Task: estimate the DFT (r2SCAN) result for tetragonal In11Se16 (210) (P-4m2) (remark: perhaps lowered by a distortion).
Answer: surface formation energy 0.31 J/m^2

Q: What does r²SCAN+rVV10 give for monoclinic La3CoZn (C2/m)?
A: The bulk elastic modulus is 42 GPa.

Task: estimate the DFT (r2SCAN) result for orthorhombic Ag2O3 (Fdd2).
Answer: volume 12.5 Å³ per atom
When it is measured, the volume is 12.36 Å³/atom (diffraction).

Task: estimate the r²SCAN, from the Fermi surface result for orthorhombic ZrAu3 (Pmmn).
Answer: average plasma frequency 4.35 eV

Q: What does DFT (r2SCAN) give for orthorhombic MgCr2V2S8 (Imm2)?
A: The largest atomic magnetic moment is 2.65 μ_B, the magnetic polarization J is 0.00 T and the E(lowest non-FM order) − E(FM) is -7 meV per magnetic atom.

Task: estimate the hybrid DFT (HSE06) result for tetragonal Li2HgSiSe4 (I-42m).
Answer: net magnetic moment μ 0.00 μB per atom

Task: estimate the DFT (r2SCAN) result for orthorhombic CuGeAsTe (Pca21) (temperature: 300) (remark: without scattering by electrons).
Answer: r2SCAN-BTE phonon thermal conductivity at 300 K, maximised over all directions 7.45 W m-1 K-1, average LTC at 300 K excluding isotope scattering, from r2SCAN Boltzmann transport calculations 7.21 W m-1 K-1, a-axis lattice thermal conductivity at 300 K (r2SCAN, phonon BTE) 6.69 W m-1 K-1, b-axis lattice thermal conductivity at 300 K from the Boltzmann transport equation with r2SCAN 7.11 W m-1 K-1 and κ_ph ∥ c (300 K, BTE, r2SCAN) 7.45 W m-1 K-1

Task: estimate the r²SCAN, harmonic result for Ni5Zn2Sn (I4/mmm).
Answer: lowest zone-centre optical mode frequency calculated with r2SCAN (negative if imaginary) 127 cm^-1, r2SCAN maximum zone-center phonon frequency without the nonanalytic correction 262 cm^-1, softest cell-doubling zone-boundary phonon in r2SCAN (imaginary frequencies given as negative) 70 cm^-1, r2SCAN most negative phonon frequency (0 if no imaginary modes) 0 cm^-1, highest frequency in the r²SCAN phonon dispersion 275 cm^-1 and r²SCAN mean phonon frequency 176 cm^-1

Task: estimate the r²SCAN+rVV10, harmonic result for orthorhombic BaAg4Te3 (Cmcm) (element: Te).
Answer: lowest zone-centre optical mode frequency calculated with r2SCAN (negative if imaginary) 14 cm^-1, r2SCAN maximum zone-center phonon frequency without the nonanalytic correction 167 cm^-1, softest cell-doubling zone-boundary phonon in r2SCAN (imaginary frequencies given as negative) -21 cm^-1 and highest frequency in the r²SCAN phonon dispersion 168 cm^-1

Q: What does r²SCANh give for monoclinic BaBiO2(NO3) (Cm)?
A: The ε_∞ is 3.26, the min ω_opt(Γ) is 17 cm^-1 and the highest Γ-point phonon frequency including LO–TO splitting is 1521 cm^-1.

Q: What does r²SCAN+rVV10 give for MnGa2 (P-1)?
A: The mass density is 7.25 g/cc, the energy relative to competing phases is 77 meV atom⁻¹, the E_coh per atom is 3.29 eV per atom and the N(E_F) is 0.49 per eV per atom.

Q: What does r²SCAN+rVV10 give for cubic Zn3BeTe4 (310) (P-43m) (remark: perhaps lowered by a distortion)?
A: The surface formation energy is 0.62 J/m^2.